{"compound": "ZrHf3Si4", "space_group": "Cmc21", "method": "MACE-MPA-0 (machine-learned potential)", "lowest optical-branch frequency at the BZ center (negative for an imaginary mode) [cm^-1]": 90.43}
{"compound": "CoTe2", "space_group": "Pa-3", "method": "LAK", "remark": "doubtful: it includes the strain energy of another functional's geometry", "structural energy difference relative to the Pnnm form [meV per atom]": 30.08}
{"compound": "MoSiC2", "space_group": "P3m1", "system": "(10-10) plane strained biaxially by +1%", "method": "PET-MAD-S 1.6 (machine-learned potential)", "mean atomic volume [Å³/atom]": 11.7}
{"compound": "HgTe", "space_group": "F-43m", "method": "MACE-MPA-0 (machine-learned potential)", "v_L (polycrystal) [km/s]": 2.796, "transverse sound velocity v_t of the polycrystalline aggregate [km/s]": 1.406, "θ_D from elastic constants [K]": 140.8, "lab value": "longitudinal speed of sound 2.76 km/s (298 K), Debye temperature 148 K (zincblende, calorimetric, low-temperature limit)"}
{"compound": "TaW2Mo3", "space_group": "Pm", "method": "EAM (force field)", "remark": "without LO-TO splitting", "highest Γ-point phonon frequency [cm^-1]": 266}
{"compound": "Na2CO3", "space_group": "P63/mmc", "system": "+4.5% biaxial strain in the (0001) plane", "method": "DFT-PBE", "mean atomic volume [Å³/atom]": 13.3, "lab value": "unstrained Na2CO3 (C2/m): volume 11.39 Å³/atom (110 K, diffraction)"}
{"compound": "ordered PbZr0.5Ti0.5O3", "space_group": "P4mm", "method": "AM05", "mean atomic volume [Å³/atom]": 13.7}
{"compound": "LuSc2N3", "space_group": "P-3m1", "method": "PET-OMat-S (machine-learned potential)", "compression modulus [GPa]": 186}
{"compound": "ordered Zr0.25Ti0.75Si0.75Ge0.25", "space_group": "Pm", "method": "DFT-PBEsol", "ΔE_f [eV/atom]": -0.82}
{"compound": "ordered K0.5Li0.5TaO3", "space_group": "R3", "method": "DFT-PBE", "mean atomic volume [Å³/atom]": 12.7}
{"compound": "HfTi2VO8", "space_group": "P2", "method": "DFT-PBEsol", "maximum local spin moment [μB]": 0.702}
{"compound": "Ru3Ni", "space_group": "Pmmm", "method": "DFT-PBE", "density of states N(E) averaged over approximately E_F ± 0.2 eV [states/eV per atom]": 1.211, "average v_F [10⁵ m/s]": 3.774}
{"compound": "ordered W0.25Mo0.75SSe", "space_group": "Pm", "system": "(001) plane strained biaxially by -1%", "method": "GFN1-xTB (tight binding)", "remark": "doubtful: it relaxed to a cell whose proportions differ from the given one's by over 8%", "m_e* [m₀]": 0.92}
{"compound": "ZnSiN2", "space_group": "R3m", "system": "(0001) plane strained biaxially by +0.8%", "method": "PET-OMAD-S (machine-learned potential)", "mean atomic volume [Å³/atom]": 10.6}
{"compound": "Pd3In5Al", "space_group": "P3m1", "method": "WC", "density of states N(E) averaged over approximately E_F ± 0.2 eV [states/eV per atom]": 0.362}
{"compound": "In4AsP3", "space_group": "P-43m", "method": "PET-MAD-S 1.6 (machine-learned potential)", "Vickers hardness predicted by an empirical model [GPa]": 4.258, "v_L (polycrystal) [km/s]": 4.500, "transverse sound velocity v_t of the polycrystalline aggregate [km/s]": 2.391, "θ_D from elastic constants [K]": 267.2}
{"compound": "ScNaSn", "space_group": "F-43m", "method": "DFT-r2SCAN", "mean atomic volume [Å³/atom]": 25.6}
{"compound": "ordered MgSn0.5Ge0.5O3", "space_group": "R3", "system": "[1-100]–[0001] shear strain: +4.5%", "method": "DFT (LDA)", "mean nearest-neighbour (NN) spacing [Å]": 1.934, "shortest bond length from O to its first coordination sphere [Å]": 1.855, "maximum distance from O to its first-shell neighbors [Å]": 2.266}
{"compound": "β-quartz GeO2", "space_group": "P6222", "system": "at 4 GPa", "method": "rigid-ion Morse (force field)", "mean atomic volume [Å³/atom]": 16.5, "lab value": "GeO2 (P42/mnm) at ambient pressure: volume 9.20 Å³/atom (diffraction)"}
{"compound": "Au8O3S", "space_group": "P-42m", "method": "DFT-PBEsol", "m_e* [m₀]": 0.60}
{"compound": "Nb2CSb", "space_group": "P6_3/mmc", "system": "lattice parameters set to Nb2CAs values", "method": "AM05", "density of states N(E) averaged over approximately E_F ± 0.2 eV [states/eV per atom]": 0.421}
{"compound": "LaCd3", "space_group": "Fm-3m", "system": "at 3 GPa", "method": "LAK", "density of states N(E) averaged over approximately E_F ± 0.2 eV [states/eV per atom]": 0.323, "average v_F [10⁵ m/s]": 8.375}
{"compound": "Chevrel-phase Mo6SnS8", "system": "-1.6% strain applied along the [0001] axis", "method": "PET-MAD-S 1.6 (machine-learned potential)", "mean atomic volume [Å³/atom]": 18.9, "lab value": "unstrained Mo6SnS8 (R-3): volume 18.54 Å³/atom (diffraction)"}
{"compound": "K2Ca2AsBi", "space_group": "P4mm", "system": "lattice parameters set to K2Ca2AsSb values", "method": "DFT-PBE", "isotropic shear modulus μ (Hill approximation) [GPa]": 10.06, "Hill Young's modulus E_H [GPa]": 26.01, "elastic stiffness c11 [GPa]": 41.26, "elastic stiffness c12 [GPa]": 5.00, "elastic stiffness c13 [GPa]": 15.34}
{"compound": "Mg2CdPAs", "space_group": "P3m1", "method": "PBEsol+D3", "calculated lowest direct bandgap [eV]": 0.532}
{"compound": "KNbO3", "space_group": "P4mm", "system": "-2.25% uniaxial strain along [110]", "method": "PET-OMAD-S (machine-learned potential)", "strain energy E_s [meV per atom]": 4.977, "stress along the uniaxial loading direction (positive for tension) [GPa]": -5.469}
{"compound": "SiC", "space_group": "R-3m", "method": "DFT-PBEsol", "mean atomic volume [Å³/atom]": 10.9, "lab value": "SiC (R3m): volume 10.36 Å³/atom (diffraction)"}
{"compound": "PtNiSi2", "space_group": "Pmc2_1", "system": "+2.4% strain applied along the [010] axis", "method": "DFT-PBEsol", "mean atomic volume [Å³/atom]": 13.4}
{"compound": "PbSi2C3", "space_group": "Imm2", "method": "mBJ", "m_e* [m₀]": 0.35}
{"compound": "cubic LaCuO3", "system": "initial space group: Pm-3m", "method": "DFT (LDA)", "remark": "doubtful: it includes the strain energy of another functional's geometry", "structural energy difference relative to the R-3c form [meV per atom]": 10.65}
{"compound": "NbW2MoSi8", "space_group": "Cmmm", "system": "(100) plane strained biaxially by -1.5%", "method": "DFT-PBEsol", "remark": "doubtful: the average over energy may be far from the value at the Fermi level itself, and can even change the other way", "density of states N(E) averaged over approximately E_F ± 0.4 eV [states/eV per atom]": 0.227}
{"compound": "ordered Mg0.5Zn0.5O", "space_group": "Pmn2_1", "system": "(001) plane strained biaxially by +1%", "method": "DFT-PBEsol", "m_e* [m₀]": 0.26}